PtCo3Si4 (R3) by HSE (remark: doubtful: it includes the strain energy of another functional's geometry) → heat of formation -0.35 eV per atom
LaAuSn (P63mc) by r²SCAN → cell volume per atom 26.4 Å³ per atom
HfRuRhGa (F-43m), +4.5% biaxial strain in the (001) plane, other dimensions held by r²SCAN → avg. NN distance rNN 2.781 Å, distance from rhodium to the closest atom in its first coordination shell 2.781 Å, maximum first-shell bond length around rhodium 2.781 Å
RuSi2 (P4/mmm) by GGA-PBEsol → computed band-gap energy 0.00 eV
PtS (P42/mmc), -3% biaxial strain in the (100) plane by GFN1-xTB (tight binding) (remark: without LO-TO splitting) → highest phonon wavenumber at q = 0 (without LO–TO splitting) 397 cm^-1
LiAgGa2S4 (I-42m) by r²SCAN+D3(BJ) (remark: doubtful: it includes the strain energy of another functional's geometry) → heat of formation -0.95 eV per atom
Co2B (I4/mcm), +1.6% biaxial strain in the (001) plane, other dimensions held by DFT-LDA → net spin moment 0.59 μB/atom; vs experiment: unstrained Co2B (I4/mcm): saturation moment per atom = 0.5222 μB (single crystal, easy-axis spontaneous magnetization from Arrott-Belov plots)
Cu2GaBS4 (I-4) by GGA-PBEsol → lowest q = 0 optical phonon frequency ν_opt (minus sign if imaginary) 88.62 cm^-1, mean electronic dielectric constant ε∞ 8.589, orientation-averaged phonon thermal conductivity at 300 K 8.172 W m-1 K-1, lattice thermal conductivity κ⊥ (normal to c) at 300 K 7.984 W m-1 K-1, κL,c(300 K) 8.548 W m-1 K-1, κl,avg (300 K, no isotope scattering) 8.261 W m-1 K-1